We ran DFT (LDA) on half-Heusler HfPtGe (+3.6% uniaxial strain along [001]) and found that its energy relative to the unstrained cell is 9.186 meV/atom and its uniaxial stress, positive in tension is 4.432 GPa.
When trigonal HfSnS$_2$Te$_2$ [P3m1] (+3% uniaxial strain along [11-20], other dimensions held) is calculated with r²SCAN+D3(BJ), the lowest optical phonon at the zone centre (negative if imaginary) is 15.00 cm⁻¹.
We ran PBE0 on monoclinic BeNa$_2$I$_3$Br [Cm] and found that its calculated smallest direct gap is 5.609 eV.
We ran r²SCAN+rVV10 on trigonal ZrSeTe [P-3m1] and found that its density of states within about 0.2 eV of the Fermi level is 0.221 states/eV per atom.
When CN [Pnnm] is calculated with GLLB-SC, the calculated smallest direct gap is 6.176 eV.
We ran r²SCAN+rVV10 on Mg4SnSe2Te3 [R3m] (-2% biaxial strain in the (0001) plane) and found that its volume is 24 Å³ per atom.
We ran DFT (PBEsol) on tetragonal BeZnTe$_2$ [I-42d] and found that its hole mass (harmonic mean over directions) is 0.255 m_e, its shear modulus (Hill average) is 31.45 GPa, its Young's modulus (Hill average) is 79.28 GPa, its elastic constant C11 is 84.90 GPa and its elastic constant C12 is 41.04 GPa.
We ran HISS on rhombohedral SrTaN$_2$ [R-3m] (on the lattice of CaTaN2) (remark: without LO-TO splitting) and found that its top optical phonon is 700 cm⁻¹.
When cubic Cs$_2$CdGeCl$_6$ [Fm-3m] is calculated with DFT (r2SCAN) (remark: without LO-TO splitting), the top optical phonon is 269 cm⁻¹.
When monoclinic ordered Ba$_{0.25}$Sr$_{0.25}$Ca$_{0.5}$S$_2$ [P2] is calculated with DFT (r2SCAN), the energy of formation is -1.6 eV per atom.
When orthorhombic La$_4$BiSbO$_4$ [Cmmm] is calculated with SevenNet-l3i5 (machine-learned potential), the shear modulus (Hill average) is 22.08 GPa, the Young's modulus (Hill average) is 59.05 GPa, the highest zone-centre vibration of the computed cell is 511.0 cm⁻¹, the energy of mixing from La2BiO2 and La2SbO2 in the I4/mmm structure is -0.653 meV/atom, the Poisson's ratio (Hill average) is 0.337 and the longitudinal speed of sound in a polycrystal is 3.659 km/s.
We ran DFT (r2SCAN) on tetragonal HfPt$_2$Ag [P4/mmm] and found that its lattice constant a is 3.439 Å, its lattice constant c is 5.740 Å, its density is 16.55 g/cm³ and its mean distance to the nearest neighbour is 2.822 Å.
When tetragonal RuCuIn [P4/nmm] is calculated with hybrid DFT (HSE06) (remark: without LO-TO splitting), the top optical phonon is 276 cm⁻¹.
When hexagonal NbAu$_2$ [P6/mmm] is calculated with DFT (r2SCAN), the volume is 17 Å³ per atom. Experiment gives it a volume of 16.69 Å³/atom (diffraction).
When orthorhombic Mo$_2$Pd$_5$Ir [Amm2] is calculated with DFT (r2SCAN), the lattice constant a is 4.535 Å, the lattice constant b is 5.423 Å, the lattice constant c is 9.613 Å, the density is 12.87 g/cm³, the mean distance to the nearest neighbour is 2.684 Å and the shortest distance from Mo to its first shell of neighbours is 2.678 Å.
We ran CAM-B3LYP on orthorhombic InAl$_2$P$_2$Sb [Imm2] (on the lattice of InAl2P2As) and found that its calculated band gap is 3.5 eV.